We ran r2SCAN+D3(BJ) on a 2D form of Sb6Se2Te7 (#12) (1L nanosheet) and found that its cleaving energy is 0.32 J/m^2.

When a 2D form of Ni2SbTe2 (#194) (number of layers: 3) is calculated with rev-vdW-DF2, the near-Fermi-level density of states (DOS, window half-width ≈ 0.2 eV) is 0.525 states/eV per atom.

We ran DFT-PBEsol on Si3C (P-4m2) and found that its near-Fermi-level density of states (DOS, window half-width ≈ 0.4 eV) is 0.155 states/eV per atom.

When rhombohedral BN is calculated with rev-vdW-DF2, the electron effective mass is 0.51 m₀.

When Ti substituting for Ta (next to 4 Nb and 4 Ta) in Ta3Nb (Fm-3m) (1 in 24) is calculated with PET-OMat-S (machine-learned potential), the substitution energy is 0.14 eV.

We ran PET-OMat-S (machine-learned potential) on the (010) surface of InAlN2 (Cm) (5.0 Å film) and found that its specific surface energy is 1.62 J/m^2.

When a sheet of VSe2 (P-3m1) (1 layer) is calculated with PBE+D3(BJ) (remark: not the ground state), the magnetic moment is 0.18 μB/atom.

When NbGaC2 (#164) is calculated with DFT-PBEsol, the lattice parameter a is 3.531 Å, the cell length c is 9.508 Å, the density ρ is 6.037 g/cm³, the mean nearest-neighbor separation is 2.055 Å and the separation of the closest pair of atoms is 2.052 Å.

When Fe5Co2MnPtNi (#6) is calculated with DFT (r2SCAN) (remark: doubtful: it includes the strain energy of another functional's geometry), the ΔEf is -0.07 eV per atom.

We ran DFT-PBEsol on iodine at the tellurium position in rock-salt LaTe (#225) (1 out of 16) and found that its near-Fermi-level density of states (DOS, window half-width ≈ 0.4 eV) is 0.681 states/eV per atom.

When cubic CdS (#216) is calculated with DFT-PBE, the mean atomic volume is 26.1 Å3/atom. In the lab, it shows a volume of 24.81 Å³/atom (diffraction).

When Ni4MnAl3 (#229) is calculated with DFT-PBEsol (remark: not the ground state), the ΔEf is -0.51 eV per atom.

When ordered Sn0.25Ge0.75S1.75Se0.25 (#156) is calculated with PBE+D3(BJ) (remark: doubtful: the gap is so narrow that the bands may be crossed or inverted), the calculated E_gap is 0.07 eV.

We ran DFT (LDA) on Mg2ZnAl2Si3N8 (Pm) and found that its electron effective mass is 0.44 m₀.

We ran PET-OMAD-S (machine-learned potential) on PbSnSe3 (#160) (remark: doubtful: it includes the strain energy of another functional's geometry) and found that its ΔEf is -0.36 eV per atom.

We ran DFT (LDA) on W4PS5Se2 (#8) (distant pair) (remark: doubtful: it includes the strain energy of another functional's geometry) and found that its energy of the pair relative to the two isolated defects is 0.091 eV.